YCrB4 (space group Pbam) was studied in r²SCAN+rVV10, where its calculated band gap equals 0.00 eV. Experiment gives YCrB4 (Pbam) a band gap of 0.17 eV.

Within DFT (r2SCAN), delta-SrSiO3 is found to have a density of 3.84 g/cm³, an energy above competing phases of 16 meV/atom and a cohesive energy of 6.25 eV/atom. As measured, SrSiO3 (monoclinic, C2/c) has a density of 3.65 g/cm³.

Within DFT (r2SCAN), In4SnO7 (space group Pmn21) is found to have an electronic permittivity by r2SCAN of 4.16.

ZnGaAlTe4 (space group I-4) was studied in hybrid DFT (HSE06), where its calculated least direct gap equals 2.47 eV.

Within DFT (r2SCAN), the (110) surface of ZnBeSi2N4 (space group I-4) is found to have a surface energy of 2.43 J/m2.

Sc2FeRh5B2 (space group P4/mbm) was studied in DFT (r2SCAN), where its density equals 8.65 g/cm³, its energy above competing phases equals -52 meV/atom, its cohesive energy equals 6.02 eV/atom and its states at Fermi level equals 0.27 per eV per atom.

Within r²SCAN+rVV10, Cd4ZnS5 (space group I-4) is found to have a net moment of 0.00 μB/atom.

The (021) surface plane of BaAg3F6 (space group Cmmm) was studied in DFT (r2SCAN), where its work function equals 5.36 eV.

SrMg5P4 (space group P-3m1) was studied in hybrid DFT (HSE06), where its calculated least direct gap equals 2.70 eV.

Sr3Sc2O6 (space group I4/mmm) was studied in hybrid DFT (HSE06), where its calculated band gap equals 4.04 eV.

Within DFT (r2SCAN), the (203) surface plane of MnFe2Co3 (space group P4/mmm) is found to have a surface energy of 2.82 J/m2.

Within hybrid DFT (HSE06), Mg2SnSiN4 (space group I-42m) is found to have a calculated band gap of 2.67 eV.